Simulation summary

[rev-vdW-DF2] NbSn2S2Se4 [P3m1, no. 156], under biaxial strain of +2.4% in the (0001) plane, other dimensions fixed: average DOS within approximately ±0.2 eV of the Fermi level = 0.488 states/eV per atom, ΔE vs. the undeformed cell = 11.71 meV/atom, mean in-plane stress σ∥ (positive = tensile) = 3.335 GPa
[rVV10] CH7B3O [P-1, no. 2]: lattice parameter a = 5.524 angstrom, unit-cell parameter b = 5.562 angstrom, c-axis length = 7.963 angstrom, calculated density = 0.989 g/cm^3, avg. NN distance rNN = 1.201 angstrom
[GGA-PBEsol] ScBiS3 [P-1, no. 2], P-1 ordered phase, 58% dissimilar pairs: energy difference ΔE with respect to the P21/m ordered configuration = 16.48 meV/atom
[mBEEF] Tl2Cu2HfSe4 [C2/m, no. 12] (remark: doubtful: it includes the strain energy of another functional's geometry): formation energy = -0.66 eV atom⁻¹
[SevenNet-l3i5 (machine-learned potential)] Ti3SiC [Cmcm, no. 63]: lowest zone-centre optic mode frequency (negative when imaginary) = 148.9 cm⁻¹
[GLLB-SC] Li2ZnBr2I2 [P1, no. 1], uniaxially strained by -1% along [010]: electron effective mass = 0.50 m_e
[HSE] MnFe6Ge [P-6m2, no. 187], uniaxially strained by +3.6% along [11-20]: theoretical E_gap = 0.00 eV
[PET-OMat-S (machine-learned potential)] Mn3Sn [Fm-3m, no. 225] (remark: not the ground state): mean atomic volume = 13.8 Å³ per atom [measured: Mn3Sn (P63/mmc): volume 15.77 Å³/atom (diffraction)]
[r²SCAN] TaNbInSi [P-3m1]: bulk modulus = 128 GPa
[MACE-MPA-0 (machine-learned potential)] Ge4Sn2S3Se3 [Cm, no. 8] (remark: doubtful: it relaxed to a cell whose proportions differ from the given one's by over 8%; without LO-TO splitting): ω_max(Γ) = 255 cm⁻¹
[GGA-PBEsol] Ta4Hf5 [P-3m1]: formation energy = 0.15 eV atom⁻¹
[LDA] hexagonal niobium disilicide: average DOS within approximately ±0.2 eV of the Fermi level = 0.387 states/eV per atom